{"compound": "Ga4PAs3", "space_group": "No. 38", "system": "(001) in-plane biaxial strain of -1.5%", "method": "r2SCAN+rVV10", "remark": "doubtful", "mean electron mass [m_e]": 0.10, "lab value": "GaP0.25As0.75 (alloy, F-43m): electron mass = 0.15 m_e (5.7e+18 carriers per cm³, 300 K, n-type, reflectivity and Faraday rotation)"}
{"compound": "Ga3PSb2", "space_group": "Imm2", "method": "PBEsol", "volume [Å³/atom]": 25.4}
{"compound": "MgAl", "space_group": "No. 166", "system": "-1% [1-100] uniaxial strain", "method": "PBE", "volume [Å³/atom]": 19.7}
{"compound": "DyAlO3", "space_group": "No. 167", "method": "r2SCAN+rVV10", "largest spin moment on one atom [μB]": 4.841, "lab value": "DyAlO3 (Pnma): ordered moment = 8.2 μB (for Dy, 1.5 K)"}
{"compound": "CoPt2Cu", "space_group": "Pmmm", "method": "LDA", "density of states within about 0.2 eV of the Fermi level [states/eV per atom]": 0.974, "mean Fermi velocity [10⁵ m/s]": 3.185, "spin polarisation near the Fermi level [%]": -58.49, "largest spin moment on one atom [μB]": 1.943}
{"compound": "MoNiCuAl", "space_group": "No. 47", "system": "(001) in-plane biaxial strain of +1%", "method": "rSCAN", "density of states within about 0.2 eV of the Fermi level [states/eV per atom]": 0.968, "mean Fermi velocity [10⁵ m/s]": 2.650, "energy relative to the unstrained cell [meV/atom]": 1.648, "mean in-plane stress, positive in tension [GPa]": 2.037}
{"compound": "B2 AuMg", "space_group": "No. 221", "system": "+3.6% axial strain along [001] at fixed cross-section", "method": "PBEsol", "density of states within about 0.2 eV of the Fermi level [states/eV per atom]": 0.294, "mean Fermi velocity [10⁵ m/s]": 13.25}
{"compound": "Ba2CaTi3O9", "space_group": "No. 38", "system": "(001) in-plane biaxial strain of +1.5%", "method": "PBE", "volume [Å³/atom]": 13.2}
{"compound": "KLiTa2O6", "space_group": "No. 155", "system": "at 8 GPa", "method": "HSE06@PBE", "calculated smallest direct gap [eV]": 4.590}
{"compound": "rocksalt NbC", "space_group": "No. 225", "method": "SCAN", "density of states within about 0.2 eV of the Fermi level [states/eV per atom]": 0.346, "mean Fermi velocity [10⁵ m/s]": 8.626}
{"compound": "Ba2BiTaO6", "space_group": "No. 123", "method": "r2SCAN", "calculated band gap [eV]": 0.00, "lab value": "Ba2BiTaO6 (R-3): band gap = 3.2 eV (film, 40 nm, optical absorption)"}
{"compound": "Li2CuSn", "space_group": "F-43m", "method": "PBEsol", "remark": "without LO-TO splitting", "top optical phonon [cm-1]": 394}
{"compound": "MnWF6", "space_group": "R-3", "method": "PW91", "density of states within about 0.2 eV of the Fermi level [states/eV per atom]": 0.838, "spin polarisation near the Fermi level [%]": -100, "largest spin moment on one atom [μB]": 4.563}
{"compound": "Mn2AlNbS6", "space_group": "No. 146", "method": "PBEsol", "net moment [μB/atom]": 0.60}
{"compound": "IrCo", "space_group": "No. 166", "system": "+2.4% axial strain along [0001] at fixed cross-section", "method": "MACE-MPA-0 (machine-learned potential)", "energy relative to the unstrained cell [meV/atom]": 9.813, "uniaxial stress, positive in tension [GPa]": 9.733}
{"compound": "Ni2NH", "space_group": "No. 115", "system": "in the Ni2NF lattice", "method": "LDA", "density of states within about 0.2 eV of the Fermi level [states/eV per atom]": 0.406, "mean Fermi velocity [10⁵ m/s]": 1.997}
{"compound": "W2MoN3", "space_group": "P-6m2", "method": "SevenNet-l3i5 (machine-learned potential)", "remark": "without LO-TO splitting", "top optical phonon [cm-1]": 580}
{"compound": "Hf2ZrTiSi4", "space_group": "No. 6", "method": "PBEsol", "volume [Å³/atom]": 16.3}
{"compound": "PtAl2", "space_group": "No. 139", "system": "(001) in-plane biaxial strain of -3%", "method": "PBE", "density of states within about 0.2 eV of the Fermi level [states/eV per atom]": 0.225, "mean Fermi velocity [10⁵ m/s]": 9.678, "energy relative to the unstrained cell [meV/atom]": 25.82, "mean in-plane stress, positive in tension [GPa]": -9.373}
{"compound": "MgCo3Ge2O8", "space_group": "No. 164", "method": "PBE+U", "lattice constant a [Å]": 6.056, "lattice constant c [Å]": 5.048}
{"compound": "LiAgTaNbO6", "space_group": "No. 146", "system": "+1% [1-100] uniaxial strain", "method": "PBEsol", "remark": "doubtful", "hole mass (harmonic mean over directions) [m_e]": 1.811}
{"compound": "CoMo3", "space_group": "No. 166", "method": "PBEsol", "remark": "not the ground state", "density of states within about 0.4 eV of the Fermi level [states/eV per atom]": 1.226, "largest spin moment on one atom [μB]": 1.384}
{"compound": "Zr2SSe3", "system": "two-dimensional crystal", "method": "PBE+D3(BJ)", "mean distance to the nearest neighbour [Å]": 2.617, "height between the outermost atoms [Å]": 9.170, "lattice constant a [Å]": 3.714, "lattice constant b [Å]": 6.427, "mean distance from the Zr site to its 6 nearest neighbours [Å]": 2.653}
{"compound": "Hf3Zr2S10", "space_group": "C2/m", "method": "PBE", "hole mass (harmonic mean over directions) [m_e]": 0.672}
{"compound": "HgGe4S5", "space_group": "No. 139", "method": "PET-OMat-S (machine-learned potential)", "lowest optical phonon at the zone centre (negative if imaginary) [cm⁻¹]": -116.5}
{"compound": "half-Heusler YPdBi", "space_group": "F-43m", "system": "+3% uniaxial strain along [110]", "method": "PBE", "remark": "without LO-TO splitting", "top optical phonon [cm-1]": 152}
{"compound": "Ga2S2Te", "space_group": "No. 109", "method": "r2SCAN+rVV10", "calculated smallest direct gap [eV]": 2.557}
{"compound": "Mg2ZnO3", "space_group": "P-3m1", "system": "-3.6% uniaxial strain along [0001]", "method": "rigid-ion Morse (force field)", "energy relative to the unstrained cell [meV/atom]": 10.32, "uniaxial stress, positive in tension [GPa]": -9.563}
{"compound": "Cd3S2Se", "space_group": "No. 156", "method": "GW (G₀W₀@LDA)", "calculated band gap [eV]": 1.18}
{"compound": "WMn", "space_group": "No. 166", "method": "PBE", "remark": "not the ground state", "density of states within about 0.2 eV of the Fermi level [states/eV per atom]": 1.206, "mean Fermi velocity [10⁵ m/s]": 3.829, "spin polarisation near the Fermi level [%]": 12.11, "largest spin moment on one atom [μB]": 1.239}
{"compound": "KNa2AuO2", "space_group": "No. 44", "method": "MACE-MPA-0 (machine-learned potential)", "energy of formation [eV/atom]": -0.89}
{"compound": "In8SeSTe6", "space_group": "No. 35", "system": "+3% [010] uniaxial strain", "method": "LDA", "remark": "doubtful: the gap is so narrow that the bands may be crossed or inverted", "calculated band gap [eV]": 0.04}